DFT results

LDA run on HCoO2 (space group #63) finished: volume = 7.3 Å^3/atom; vs expt.: HCoO2 (P63/mmc): volume 7.77 Å³/atom (diffraction)
SevenNet-l3i5 (machine-learned potential) run on Li2WO4 (space group #227), (001) biaxial strain, ε = -2.4% finished: volume = 11.2 Å^3/atom; vs expt.: unstrained Li2WO4 (C2/c): volume 10.36 Å³/atom (diffraction)
GGA-PBE run on MnFeCoNi (space group #10), (001) biaxial strain, ε = -2.25% finished: volume = 10.6 Å^3/atom
GGA-PBE run on CoPd3GeSi3 (space group Pm), +1% biaxial strain in the (001) plane finished: volume = 14.8 Å^3/atom
PET-OMat-S (machine-learned potential) run on ZrCoSi2 (space group #31) finished: volume = 14.3 Å^3/atom
GGA-PBEsol run on cubic double perovskite Ba2BiTaO6, (110) biaxial strain, ε = +0.5% finished: volume = 15.9 Å^3/atom
GGA-PBE run on CuAlCr4S8 (space group #216), at 6 GPa finished: volume = 16.7 Å^3/atom
rev-vdW-DF2 run on WMoSe4 (space group #164), (0001) biaxial strain, ε = -1.5% finished: volume = 20.1 Å^3/atom
GGA-PBEsol run on Ca6SnBiN2 (space group Fm-3m) finished: volume = 22.7 Å^3/atom
PET-OMat-S (machine-learned potential) run on In3GaN4 (space group #156), (0001) biaxial strain, ε = -0.5% finished: volume = 14.9 Å^3/atom
PET-OMat-S (machine-learned potential) run on Ta3Si3C5 (space group #8) finished: volume = 10.8 Å^3/atom
rev-vdW-DF2 run on W3MoSe4Te4 (space group P3m1) finished: volume = 22.9 Å^3/atom
MACE-MPA-0 (machine-learned potential) run on LaBiScAlO6 (space group #82) finished: volume = 12.2 Å^3/atom
PBE+rVV10L run on InGaTe2 (space group #23) finished: volume = 29.8 Å^3/atom
BLYP run on MnFeCo (space group #107), -1% strain applied along the [110] axis (remark: doubtful) finished: volume = 11.3 Å^3/atom
GGA-PBEsol run on Pb3SeTe2 (space group #139) finished: volume = 31.8 Å^3/atom
MACE-MPA-0 (machine-learned potential) run on WCr3N4 (space group #187) finished: volume = 8.9 Å^3/atom
LDA run on Ca2BiTaO6 (space group #87) finished: volume = 13.5 Å^3/atom
BLYP run on GaAlN2 (space group P3m1), +0.5% biaxial strain in the (0001) plane finished: volume = 11.6 Å^3/atom
GGA-PBEsol run on EuPd2Sn2 (space group #129), (100) biaxial strain, ε = +1.5% finished: volume = 22.2 Å^3/atom
GGA-PBE run on SnSi3C2Ge2 (space group #8), -1% strain applied along the [100] axis finished: volume = 17.0 Å^3/atom
PBE+D3(BJ) run on Cu2WS4 (space group P-42m), +3% biaxial strain in the (001) plane finished: volume = 21.8 Å^3/atom
vdW-DF-cx run on Ag2AuSn (space group #156), (0001) biaxial strain, ε = +0.5% finished: volume = 19.4 Å^3/atom
MACE-MPA-0 (machine-learned potential) run on Ni2SnBi (space group #187) finished: volume = 18.8 Å^3/atom
CHGNet 0.3.0 (machine-learned potential) run on omega-phase Ti, at 12 GPa finished: volume = 15.2 Å^3/atom; vs expt.: Ti (P63/mmc) at ambient pressure: volume 17.66 Å³/atom (diffraction)
GGA-PBE run on Y3Ni7C2 (space group #194) finished: volume = 13.2 Å^3/atom
PET-OMat-S (machine-learned potential) run on KBeSb (space group #186) finished: volume = 31.2 Å^3/atom
LDA run on As3Sb (space group #6), at 0.5 GPa finished: volume = 22.6 Å^3/atom
PET-OMat-S (machine-learned potential) run on Co2Si-type Ni2Ge finished: volume = 11.9 Å^3/atom
PET-MAD-S 1.6 (machine-learned potential) run on NaAsF4 (space group #166) finished: volume = 12.6 Å^3/atom
GFN1-xTB (tight binding) run on LiHgSi12 (space group #191) finished: volume = 31.7 Å^3/atom
PET-OMAD-S (machine-learned potential) run on GaAlSb2 (space group P3m1) finished: volume = 28.8 Å^3/atom